First-principles data

trigonal Se, +3% uniaxial strain along [0001]
functional: r2SCAN+D3(BJ)
remark: without LO-TO splitting
highest optical phonon frequency at Γ: 227 cm^-1
expt.: unstrained Se (trigonal, P3121): highest zone-centre phonon 233 cm⁻¹ (vibrational spectroscopy)

HfAu2Cu in P4/mmm, on the lattice of TaAu2Cu
functional: AM05
DOS near E_F (about ±0.2 eV): 0.531 states/eV per atom